| Formula | Symmetry | Case | Functional | Remark | Result | measured |
|---|---|---|---|---|---|---|
| LiBaScSb2 | I-4m2 | - | GGA-PBEsol | - | elastic constant C44 21.81 GPa; Poisson's ratio (Hill average) 0.272; longitudinal speed of sound in a polycrystal 3.562 km/s; transverse speed of sound in a polycrystal 1.993 km/s; elastic Debye temperature 215.7 K | - |
| MgScNO | #123 | - | SCAN | - | volume 11 Å³/atom | - |
| ordered HgBr1.5I0.5 | #8 | - | rVV10 | - | lowest optical phonon at the zone centre (negative if imaginary) 15.21 cm⁻¹ | - |
| Pb7Si | #160 | - | PET-OMat-S (machine-learned potential) | - | energy of formation 0.4 eV/atom | - |
| Li6PN | #187 | 1 + 1 superlattice | PBEsol+D3(BJ) | - | energy of formation -0.5 eV/atom | - |
| Cu3AgBr4Cl4 | C2/m | - | DFT-LDA | doubtful | energy of formation -0.6 eV/atom | - |
| ZrTi2N3 | #123 | - | PET-OMat-S (machine-learned potential) | - | shear modulus (Hill average) 141.8 GPa; Young's modulus (Hill average) 359.0 GPa; elastic constant C11 443.8 GPa; elastic constant C12 196.6 GPa; elastic constant C13 135.5 GPa; elastic constant C33 481.3 GPa | - |
| AlBP2 | #156 | - | MS1 | - | volume 16 Å³/atom | - |
| Pd | Fm-3m | -0.75% biaxial strain in the (111) plane | TPSS | - | density of states within about 0.2 eV of the Fermi level 2.184 states/eV per atom; mean Fermi velocity 2.935 10⁵ m/s; Drude plasma energy (mean over directions) 7.372 eV; Drude plasma energy (in the basal plane) 7.483 eV; Drude plasma energy (along c) 7.144 eV; resistivity times mean free path, ρλ (mean over directions) 4.208 10⁻¹⁶ Ω m² | unstrained Pd (Fm-3m): plasma energy = 5.67 eV (from infrared Drude fit, optical), plasma energy = 6.5 eV (crystalline, Drude fit), plasma energy = 6.5 eV (crystalline, Drude range up to 0.16 eV, damping 0.16 eV, optical) |
| ordered Cd0.8Hg0.2Te | #160 | +3% shear strain between [11-20] and [0001] | GGA-PBEsol | - | energy relative to the unstrained cell 1.174 meV/atom; shear stress 0.366 GPa | - |
| Mg2NbIn | #123 | - | r²SCAN | - | density of states within about 0.2 eV of the Fermi level 0.358 states/eV per atom; mean Fermi velocity 4.565 10⁵ m/s; Drude plasma energy (mean over directions) 3.754 eV; Drude plasma energy (in the basal plane) 3.849 eV; Drude plasma energy (along c) 3.556 eV; resistivity times mean free path, ρλ (mean over directions) 21.57 10⁻¹⁶ Ω m² | - |
| Mg2CdTi3Ru3Ir3 | #44 | - | LAK | - | theoretical band gap 0.0 eV | - |
| La2YO3 | #164 | +2.4% biaxial strain in the (0001) plane | WC | - | theoretical band gap 0.0 eV | - |
| Be4Zn4S5Se3 | R3m | - | DFT-LDA | doubtful: it includes the strain energy of another functional's geometry | energy of formation -0.9 eV/atom | - |
| Hg5S2SeTe2 | #119 | - | HSE | - | theoretical band gap 0.0 eV | - |
| Mg2Cd3S3Se2 | #160 | -3% biaxial strain in the (0001) plane | PET-MAD-S 1.6+D3(BJ) (machine-learned potential) | - | volume 24 Å³/atom | - |
| TaVCr4Ga2 | #139 | - | MACE-MPA-0 (machine-learned potential) | - | lowest optical phonon at the zone centre (negative if imaginary) 117.2 cm⁻¹ | - |
| CsNaZn2P2 | P4mm | - | PET-OMat-S (machine-learned potential) | - | elastic constant C44 6.82 GPa; Poisson's ratio (Hill average) 0.290 | - |
| Mn2GaC | #194 | on the lattice of Mo2GaC | r²SCAN | - | density of states within about 0.2 eV of the Fermi level 0.409 states/eV per atom; spin polarisation near the Fermi level 10.64 %; largest spin moment on one atom 2.962 μB | Mn2GaC (P63/mmc): ordered moment = 1.51 μB (film, 150 nm, for Mn, 300 K, neutron diffraction) |
| MgZn2S3 | #160 | on the lattice of CdZn2S3 | HSE | - | theoretical smallest direct gap 3.502 eV | - |
| NbAsO5 | #85 | - | GGA-PBEsol | - | theoretical smallest direct gap 3.315 eV | - |
| TiRhIr2Al8 | P4/mmm | - | optB88-vdW | - | volume 18 Å³/atom | - |
| Hg2ZnSeTe2 | #44 | at 3 GPa | r²SCAN | - | volume 29 Å³/atom | - |
| Z-phase NbCrN | - | +1.5% shear strain between [100] and [001] | SevenNet-0 (machine-learned potential) | - | energy relative to the unstrained cell 0.355 meV/atom; shear stress 0.675 GPa | - |
| Zn2BiS | #166 | - | AM05 | - | bulk modulus 74 GPa | - |
| MnPSe4 | #2 | - | r²SCAN+SOC | - | theoretical band gap 0.0 eV | - |
| CO2 phase I | - | - | HSE06+D3 | - | lattice constant a 5.663 Å; density 1.609 g/cm³; mean distance to the nearest neighbour 1.162 Å; shortest distance from C to its first shell of neighbours 1.162 Å; longest distance from C to its first shell of neighbours 1.162 Å | a = 5.64 Å (cubic), density = 1.565 g/cm³ (solid, 193 K) |
| fergusonite LaNbO4 | #15 | +1.6% uniaxial strain along [001], other dimensions held | GGA-PBEsol | without LO-TO splitting | top optical phonon 779 cm-1 | LaNbO4 (C2/c): highest zone-centre phonon = 803 cm⁻¹ (at room temperature, by Raman spectroscopy, on a polycrystal) |
| ScHf3Ti2 | Amm2 | - | r²SCAN | - | density of states within about 0.4 eV of the Fermi level 0.900 states/eV per atom; highest zone-centre vibration of the computed cell 240.1 cm⁻¹; energy of mixing from ScTi5 and ScHf5 in the P-62m structure 30.68 meV/atom | - |
| AuIn2SnBi | P3m1 | - | rVV10 | - | density of states within about 0.2 eV of the Fermi level 0.521 states/eV per atom | - |
| Na4AgF4Br | #8 | - | DFT-LDA | - | theoretical band gap 2.1 eV | - |
| SrScPd2Al | #119 | - | MS1 | - | density of states within about 0.2 eV of the Fermi level 0.617 states/eV per atom | - |